formula, space group, case, measured, functional, average volume per atom [Å³/atom]
Fe3Si, Fm-3m, -2.4% uniaxial strain along [110], unstrained Fe3Si (Fm-3m): volume = 11.34 Å³/atom (diffraction), r2SCAN+rVV10, 11.1
TiNBr, #166, -, TiNBr (Pmmn): volume = 18.26 Å³/atom (diffraction), r2SCAN+rVV10, 16.2